compound & symmetry & system & functional & remark & result & lab value \\
\hline
ordered PbS$_{0.5}$Se$_{0.25}$Te$_{0.25}$ & No. 6 & - & HSE12s & - & calculated largest spacing between adjacent energy levels near the Fermi level 0.574 eV; calculated E$_{LUMO}$ − E$_{HOMO}$ 0.574 eV & - \\
ilmenite-type ZnGeO$_{3}$ & No. 148 & Ni substituting for Ge (Ni$_{\mathrm{Ge}}$), site fraction 1/8 & RS-DDH & - & calculated largest spacing between adjacent energy levels near the Fermi level 4.069 eV; calculated E$_{LUMO}$ − E$_{HOMO}$ 4.069 eV & - \\
In3Ga2PAs4 & Cm & - & DD-r²SCANH & - & calculated largest spacing between adjacent energy levels near the Fermi level 0.926 eV; calculated E$_{LUMO}$ − E$_{HOMO}$ 0.926 eV & - \\
Cd2Hg2STe3 & Pmm2 & - & r²SCAN0 & - & calculated largest spacing between adjacent energy levels near the Fermi level 1.475 eV; calculated E$_{LUMO}$ − E$_{HOMO}$ 1.475 eV & - \\
ordered W$_{0.5}$Mo$_{0.5}$S$_{2}$ & - & neutral S antisite on the W site (S$_{\mathrm{W}}$) in a sheet, 24-site supercell & HSE06 & - & calculated largest spacing between adjacent energy levels near the Fermi level 0.682 eV; calculated E$_{LUMO}$ − E$_{HOMO}$ 0.682 eV & - \\
Sc$_{2}$PbZrO$_{6}$ & No. 146 & neutral missing O atom (v$_{\mathrm{O}}$) (site 2 of 2), 30-site supercell & PBEsol & - & calculated largest spacing between adjacent energy levels near the Fermi level 1.723 eV; calculated E$_{LUMO}$ − E$_{HOMO}$ 0.735 eV & - \\
BaPbHgO$_{2}$Br$_{2}$ & No. 8 & - & PBEsol+U & - & calculated largest spacing between adjacent energy levels near the Fermi level 2.648 eV; calculated E$_{LUMO}$ − E$_{HOMO}$ 2.648 eV & - \\
wurtz-stannite Ag$_{2}$CdSiS$_{4}$ & - & Cl substituting for S (Cl$_{\mathrm{S}}$) (site 1 of 3), site fraction 1/16 & vdW-DF-C09 & - & calculated largest spacing between adjacent energy levels near the Fermi level 1.015 eV; calculated E$_{LUMO}$ − E$_{HOMO}$ 0.000 eV & undoped Ag2CdSiS4 (Pmn21): band gap 2.56 eV (powder, diffuse reflectance) \\
Pb$_{4}$CdSTe$_{4}$ & No. 12 & neutral missing Pb atom (v$_{\mathrm{Pb}}$) (next to 6 Te), 30-site supercell & HSE06 & doubtful: the moment doesn't fit the electron count, so bands are partly filled on this k-mesh & calculated largest spacing between adjacent energy levels near the Fermi level 1.007 eV; calculated E$_{LUMO}$ − E$_{HOMO}$ 0.000 eV; M$_{tot}$ per cell 1.5 Bohr magnetons; highest spin magnetic moment among all atomic sites 0.153 Bohr magnetons & - \\
MgY$_{2}$HfO$_{6}$ & No. 14 & neutral missing Y atom (v$_{\mathrm{Y}}$), 40-site supercell & HISS & - & calculated largest spacing between adjacent energy levels near the Fermi level 4.269 eV; calculated E$_{LUMO}$ − E$_{HOMO}$ 2.256 eV; M$_{tot}$ per cell 3 Bohr magnetons; highest spin magnetic moment among all atomic sites 0.826 Bohr magnetons & - \\
Ta3NbO10 & P1 & neutral O vacancy (site 1 of 10), 28-atom cell & PBEsol & - & calculated largest spacing between adjacent energy levels near the Fermi level 2.129 eV; calculated E$_{LUMO}$ − E$_{HOMO}$ 0.629 eV & - \\
Ga$_{4}$Al$_{2}$BP$_{7}$ & No. 160 & - & PBEsol & - & calculated largest spacing between adjacent energy levels near the Fermi level 0.679 eV; calculated E$_{LUMO}$ − E$_{HOMO}$ 0.679 eV & - \\